Simulation summary

Formula; Symmetry; System; Functional; Result; experiment
trigonal MgCdZnO3; P3m1; -0.75% uniaxial strain along [1-100]; DFT (PBE); frequency of the lowest Γ-point optical mode (negative values denote imaginary frequencies) 94.49 cm⁻¹; -
tetragonal Ba3HfPb2O9; P4/mmm; -; MACE-MPA-0 (machine-learned potential); bulk modulus B 118 GPa; -
bronze-phase TiO2; -; +3% biaxial strain in the (001) plane; DFT (PBEsol); calculated Eg^dir 2.802 eV; unstrained TiO2 (anatase, I41/amd): smallest direct gap = 3.98 eV (experiment quoted from earlier work)
hexagonal BN; P-6m2; +1.5% uniaxial strain along [11-20]; rev-vdW-DF2; "a 2.514 Å; unit cell dimension c 6.478 Å; calculated density 2.304 g/cc; mean nearest-neighbour distance 1.450 Å; d_min(B–first shell) 1.450 Å; first-shell B bond distance (max.) 1.462 Å"; "unstrained BN (cubic (borazon), F-43m): density = 3.45 g/cm³ (single crystal); unstrained BN (α, hexagonal, P-6m2): a = 2.504, c = 6.661 Å"
Mn2Au2P; Cccm; -; DFT (PBE); magnetization M 0.00 μ_B/atom; -
CdI2; -; sheet, +2% biaxial strain in its plane; GLLB-SC; harmonic average of the effective mass of holes over crystal directions 0.681 m0; -
monoclinic BaNi2As2; C2/m; +1.2% biaxial strain in the (001) plane; PET-OMAD-S (machine-learned potential); V/N 19.7 Å^3/atom; -
monoclinic LiCdCoF6; C2/c; -; PBE+U; V/N 12.5 Å^3/atom; -
tetragonal ordered Hf0.25Zr0.5Ti0.25Se2; P-4m2; -; DFT (r2SCAN); harmonic average of the effective mass of holes over crystal directions 0.272 m0; -
rhombohedral Y2Ru3Ni; R-3m; +2% biaxial strain in the (11-20) plane; PET-OMAD-S (machine-learned potential); "total energy per atom referenced to zero strain 5.333 meV atom⁻¹; mean biaxial stress (tension positive) 2.678 GPa"; -
YCu2PS2; I4/mmm; -; MACE-MPA-0 (machine-learned potential); bulk modulus B 61 GPa; -
cubic Tl6NbAsSe8; P-43m; -2% biaxial strain in the (001) plane; HSE06@PBE; calculated Eg^dir 1.597 eV; -